With r2SCAN, we obtain for La4C (Pm-3m, cubic) (spin-unpolarized) an atomic volume of 30.8 Å^3/atom.
With r2SCAN, we obtain for stannite-type Cu2MnGeSe4 an atomic volume of 22.3 Å^3/atom.
Calculations on Ca5Rh2 (C2/c, monoclinic) with r2SCAN yield an atomic volume of 28.1 Å^3/atom.
With HSE06+D3, we obtain for PdBr2F (Immm, orthorhombic) an atomic volume of 21.2 Å^3/atom.
With r2SCAN, we obtain for Y4GeN3 (P63/mmc, hexagonal) an atomic volume of 16.9 Å^3/atom.
As measured, PrAgAs2 (Pnma) has a volume of 21.57 Å³/atom (diffraction). Calculations on PrAgAs2 (P4/nmm) with r2SCAN+rVV10 yield an atomic volume of 21.8 Å^3/atom.
When CoTaTe2 (P21/c) is measured, the volume is 22.21 Å³/atom (298 K, diffraction). With r2SCAN+rVV10, we obtain for CoTaTe2 (P21/c, monoclinic) an atomic volume of 22.8 Å^3/atom.
Calculations on CdAlAsSe (R3m) with LDA yield an atomic volume of 24.4 Å^3/atom.
With r2SCAN+rVV10, we obtain for KGa3Ge (I4mm) an atomic volume of 21.3 Å^3/atom.
With r2SCAN, we obtain for CaO3 (Aea2, orthorhombic) an atomic volume of 12.1 Å^3/atom.
With r2SCAN, we obtain for ScGeSe (P4/nmm, tetragonal) an atomic volume of 19.6 Å^3/atom.
Calculations on Cu2ZnSiSe3S (Cm) with r2SCAN yield an atomic volume of 20.3 Å^3/atom.
Calculations on Pb9TiO11 (P4, tetragonal) (spin-unpolarized) with r2SCAN+rVV10 yield an atomic volume of 18.1 Å^3/atom.
With vdW-DF-cx, we obtain for Bi4GeS7 (C2/m, monoclinic) an atomic volume of 24.3 Å^3/atom.
Calculations on Hg4Te2SeS (I-4) with r2SCAN+rVV10 yield an atomic volume of 30.8 Å^3/atom.
With r2SCAN+U, we obtain for Fe9Ga7O24 (P1) an atomic volume of 10.5 Å^3/atom.